Calculated properties

At the DFT (PBE) level, ZnSiO<sub>3</sub> in C2/m shows an a of 12.31 Å, a cell length b of 2.860 Å, a unit-cell edge length c of 5.821 Å, a density ρ of 4.761 g/cm3, an avg. NN distance r<sub>NN</sub> of 1.782 Å and a lattice angle β of the conventional cell of 105.7 °. Measurements on ZnSiO3 (amorphous) find a density of 3.86 g/cm³ (glass).
At the DFT (r2SCAN) level, Sc<sub>3</sub>Ga<sub>2</sub>AlN<sub>6</sub> in Cm (P = 12 GPa) shows an a of 11.03 Å, a cell length b of 3.319 Å, a unit-cell edge length c of 7.561 Å, a density ρ of 4.639 g/cm3, an avg. NN distance r<sub>NN</sub> of 1.936 Å and a minimum first-shell distance around N of 1.816 Å.
At the PBE+U level, AuVF<sub>4</sub> in Pmmn shows an a of 8.005 Å, a cell length b of 8.935 Å and a unit-cell edge length c of 3.066 Å.
According to DFT (r2SCAN), Li<sub>3</sub>Al<sub>2</sub> in R-3m has an a of 4.438 Å, a density ρ of 1.546 g/cm3 and an avg. NN distance r<sub>NN</sub> of 2.720 Å. As measured, Li3Al2 (R-3m) has a = 4.482, c = 14.18 Å (powder X-ray diffraction).
According to DFT (PBE), ordered WGe<sub>0.6</sub>Si<sub>1.4</sub> in Fmm2 (+1.5% biaxial strain parallel to (001)) has an a of 4.687 Å, a cell length b of 23.44 Å, a unit-cell edge length c of 7.946 Å, a density ρ of 10.15 g/cm3, an avg. NN distance r<sub>NN</sub> of 2.617 Å and a minimum first-shell distance around Ge of 2.599 Å.
At the DFT (PBEsol) level, BiSb in R3m shows an a of 4.425 Å, a unit-cell edge length c of 11.34 Å, a density ρ of 8.566 g/cm3 and an avg. NN distance r<sub>NN</sub> of 3.004 Å. As measured, BiSb (R-3m) has a density of 8.392 g/cm³ (284.15 K, specific gravity of Bi-Sb alloy).
According to DFT (PBE), ordered In<sub>0.5</sub>Al<sub>0.5</sub>As<sub>0.5</sub>Sb<sub>0.5</sub> in Pmm2 (+0.75% biaxial strain parallel to (100)) has an a of 4.332 Å, a cell length b of 4.434 Å, a unit-cell edge length c of 6.238 Å, a density ρ of 4.691 g/cm3, an avg. NN distance r<sub>NN</sub> of 2.625 Å and a minimum first-shell distance around Sb of 2.693 Å.
At the DFT (PBE) level, Zr<sub>3</sub>Ni<sub>4</sub>Si<sub>6</sub> in I4/mmm shows an a of 3.731 Å and a unit-cell edge length c of 27.41 Å.
At the DFT (r2SCAN) level, Nb3Ta3PtAl in R3 (+0.75% biaxial strain in the (0001) plane) shows an a of 7.372 Å, a unit-cell edge length c of 8.894 Å, a density ρ of 12.42 g/cm3, an avg. NN distance r<sub>NN</sub> of 2.654 Å, a minimum first-shell distance around Pt of 2.870 Å and a largest Pt–ligand distance in the first coordination shell of 2.912 Å.
At the PBE+U level, PbV<sub>3</sub>O<sub>4</sub>F<sub>6</sub> in Fm-3m shows an a of 10.49 Å.
According to PBE+U, RbPdCoF<sub>5</sub> in Imma has an a of 6.531 Å, a cell length b of 7.686 Å and a unit-cell edge length c of 10.74 Å.
At the PBE+D3(BJ) level, ordered SnS<sub>0.5</sub>Se<sub>1.5</sub> in P-3m1 (+2% [1-100] uniaxial strain) shows an a of 3.851 Å, a unit-cell edge length c of 23.59 Å, a density ρ of 5.617 g/cm3, an avg. NN distance r<sub>NN</sub> of 2.686 Å, a minimum first-shell distance around Se of 2.715 Å and a largest Se–ligand distance in the first coordination shell of 2.744 Å.
At the DFT (PBE) level, NaNbO<sub>2</sub> in P6<sub>3</sub>/mmc shows an a of 2.977 Å, a unit-cell edge length c of 11.65 Å, a density ρ of 5.494 g/cm3 and an avg. NN distance r<sub>NN</sub> of 2.207 Å. In the lab, it shows a = 2.955, c = 11.647 Å (diffraction).
At the DFT (PBEsol) level, ordered Cd<sub>0.5</sub>Zn<sub>0.5</sub>C<sub>2</sub>N<sub>2</sub>S<sub>2</sub> in I-4 shows an a of 11.03 Å, a unit-cell edge length c of 4.680 Å, a density ρ of 2.393 g/cm3, an avg. NN distance r<sub>NN</sub> of 1.459 Å, a minimum first-shell distance around C of 1.175 Å and a largest C–ligand distance in the first coordination shell of 1.175 Å. In the lab, it shows a = 11.135, c = 4.376 Å (X-ray diffraction).
At the DFT (PBEsol) level, YH<sub>2</sub>F in P4/mmm (P = 1.5 GPa) shows an a of 4.182 Å, a unit-cell edge length c of 4.276 Å, a density ρ of 2.441 g/cm3, an avg. NN distance r<sub>NN</sub> of 2.103 Å, a minimum first-shell distance around H of 2.091 Å and a largest H–ligand distance in the first coordination shell of 2.091 Å.
At the DFT (PBE) level, TaPb2CGe2 in P3m1 (at 1 GPa) shows an a of 3.347 Å, a unit-cell edge length c of 13.93 Å, a density ρ of 9.247 g/cm3, an avg. NN distance r<sub>NN</sub> of 2.499 Å, a minimum first-shell distance around Pb of 2.309 Å and a largest Pb–ligand distance in the first coordination shell of 3.347 Å.